Calculated properties

DFT-r2SCAN gives LiY2O3 in #71 an average volume per atom of 11.8 Å3/atom.
r2SCAN+rVV10 gives epsilon-Bi2O3 an average volume per atom of 17.3 Å3/atom. Measurements on Bi2O3 (Pccn) find a volume of 17.62 Å³/atom (293 K, diffraction).
DFT-r2SCAN predicts that SrSn2Bi2 in #166 has an average volume per atom of 34.5 Å3/atom.
r2SCAN+rVV10 gives Cu2MgSe6 in Pnnm an average volume per atom of 20.5 Å3/atom.
r2SCAN+rVV10 gives MgBe7Te8 in F-43m an average volume per atom of 23.8 Å3/atom.
DFT-r2SCAN gives Sc2NbB5 in #63 an average volume per atom of 10.4 Å3/atom.
r2SCAN+rVV10 predicts that Mg3CdPo4 in #31 has an average volume per atom of 36.7 Å3/atom.
DFT-HSE06 predicts that CaTa2O4 in #60 has an average volume per atom of 12.5 Å3/atom.
r2SCAN+rVV10 gives LiBiSe2 in Fd-3m an average volume per atom of 23.9 Å3/atom.
DFT-r2SCAN predicts that Sc2InN in #194 has an average volume per atom of 17.1 Å3/atom.
r2SCAN+U gives Li2VO2F in #164 an average volume per atom of 8.7 Å3/atom.
r2SCAN+rVV10 predicts that AuBr in #216 has an average volume per atom of 28.9 Å3/atom. Experiment gives AuBr (I41/amd) a volume of 27.85 Å³/atom (diffraction).
r2SCAN+rVV10 gives HgSeS in #198 an average volume per atom of 23.6 Å3/atom.
DFT-HSE06 gives orthorhombic ZnSnN2 in #33 an average volume per atom of 13.4 Å3/atom.
HSEsol gives PF3 in #62 an average volume per atom of 24.0 Å3/atom.
r2SCAN+rVV10 predicts that CsYFeS3 in #63 has an average volume per atom of 26.7 Å3/atom.
r2SCAN+rVV10 gives Ag3AuSb4Te4 in #7 an average volume per atom of 27.9 Å3/atom.
r2SCAN+rVV10 predicts that MoO3 in #160 has an average volume per atom of 14.1 Å3/atom. Experiment gives MoO3 (Pnma) a volume of 12.69 Å³/atom (diffraction).
DFT-r2SCAN gives Pt4InBiTe2 in #187 an average volume per atom of 21.7 Å3/atom.
DFT-r2SCAN predicts that BaPbTi2O6 in #156 has an average volume per atom of 12.7 Å3/atom.
r2SCAN+rVV10 predicts that KHgCl3 in Pnma has an average volume per atom of 26.0 Å3/atom.
r2SCAN+U gives Mg4FeO5 in #11 an average volume per atom of 11.2 Å3/atom.
DFT-r2SCAN predicts that SrIn2N2 in #166 has an average volume per atom of 17.6 Å3/atom.
DFT-PBEsol gives Ti3Cu in #223 an average volume per atom of 14.9 Å3/atom. As measured, Ti3Cu (P4/mmm) has a volume of 15.53 Å³/atom (diffraction).